DFT results

crystal & space group & system & theory & theoretical energy band gap [eV] & measured \\
\hline
Be8CoIrAl2 & P-4m2 & 1 + 1 superlattice & M08-SO & 2.7 & - \\
EuFCl & P4/nmm, #129 & - & HSE06 hybrid DFT & 2.6 & - \\
Mo6MgCd & Pm-3, #200 & (1,1) superlattice & r2SCAN+D3(BJ)-ATM+SOC & 0.0 & - \\
1T-NbTe2 & - & - & DFT-LDA & 0.0 & NbTe2 (C2/m): band gap 0 eV (a metal, no gap) \\
ZnCdS2 & P4/nmm, #129 & (2,2) superlattice & HSE06 hybrid DFT & 1.0 & - \\
TlSb2 & P6/mmm, #191 & - & DFT-LDA & 0.0 & - \\
GeP & - & sheet, two layers, parallel, P over a deeper P & HISS & 1.7 & - \\
HfTiCr4 & Pmma, #51 & (2,2) superlattice & MS-B86bl & 0.0 & - \\
Hf4C3S & Cmmm, #65 & - & DFT-LDA & 0.0 & - \\
NaCaSb & F-43m & - & DFT (PBEsol) & 1.6 & - \\
Hf3Ru2Ir & P4/mmm, #123 & - & WC & 0.0 & - \\
Ni3Pd3Cd2 & P-3m1, #164 & (2,2) superlattice & rev-vdW-DF2 & 0.0 & - \\
CMo2 & P-3m1, #164 & - & DFT (PBEsol) & 0.0 & MoC0.5 (alloy, β, hexagonal, P63/mmc): band gap 0 eV (a metal, no gap) \\
Sc2VPO8 & I-4m2, #119 & (1,1) superlattice & M11 & 10.3 & ScV0.5P0.5O4 (alloy, I41/amd): band gap 3.46 eV (295 K, diffuse reflectance) \\
Nb6CoRh & P-4m2, #115 & (2,2) superlattice & DFT (PBEsol) & 0.0 & - \\
SnAt2 & - & freestanding sheet & sX-LDA & 2.1 & - \\